Simulation summary

Compound & Space group & Case & Method & Remark & Result & experimental value \\
\hline
vacancy-ordered double perovskite Rb2SeBr6 & Fm-3m & - & HSE06 & - & average electron effective mass 0.41 m_0 & - \\
Ba4TeSI2 & P-1 & - & MACE-MPA-0 (machine-learned potential) & - & speed of sound (shear waves, polycrystal) 1.622 km/s; ΘD (elastic) 157.0 K & - \\
V2MgO4 & Cmcm & non-spin-polarized & HSE12s & doubtful & calculated lowest direct band-gap energy E_dir 1.244 eV & - \\
C18H12F4 & P-1 & under uniaxial strain of +1% in the [010] direction & rVV10 & doubtful: the cell isn't fully relaxed & hole effective mass mh* harmonically averaged over directions 0.604 m_0; E(ε) − E(0) -0.041 meV/atom; longitudinal stress in uniaxial tension (+) or compression (−) 0.131 GPa & - \\
Ti2MoAl3 & Cmmm & - & mBEEF & - & volume per atom 15 Å3/atom & - \\
GaAgS2 & P3m1 & under uniaxial strain of -3% in the [11-20] direction & HSE06 & - & volume per atom 20 Å3/atom & unstrained GaAgS2 (I-42d): volume = 21.15 Å³/atom (diffraction) \\
AuIrS4 & P2/m & (001) biaxial strain, ε = +0.75% & ωB97X & - & calculated lowest direct band-gap energy E_dir 6.073 eV & - \\
CN & Pnnm & - & MACE-MPA-0 (machine-learned potential) & - & bulk elastic modulus 283 GPa & bulk modulus = 365 GPa (single crystal, single-crystal XRD on decompression) \\
SrFe2Se4 & I4/m & +2.4% biaxial strain in the (001) plane & GGA-PBEsol & - & DOS near EF (about ±0.2 eV) 0.710 states/eV per atom; near-EF spin polarization -31.90 %; highest spin magnetic moment among all atomic sites 0.577 μ_B; E(ε) − E(0) 5.673 meV/atom; ⟨σ∥⟩ (tension positive) 1.782 GPa & - \\
SnGe & P21 & - & GGA-PBEsol & - & ΘD (elastic) 238.0 K & - \\
titanite-type CaGe2O5 & C2/c & -1.2% biaxial strain in the (100) plane & r²SCAN & - & unit cell dimension a 6.572 Å; b-axis length 8.704 Å; unit cell dimension c 6.813 Å; volumetric mass density 4.897 g/cm³; mean NN distance 1.831 Å; shortest O–X distance (X in the first shell) 1.747 Å & unstrained CaGe2O5 (phase not stated): density = 4.86 g/cm³ \\
Sc3GaN4 & P-6m2 & - & MACE-MPA-0 (machine-learned potential) & without LO-TO splitting & highest-frequency Γ mode without LO–TO splitting 562 cm^-1 & - \\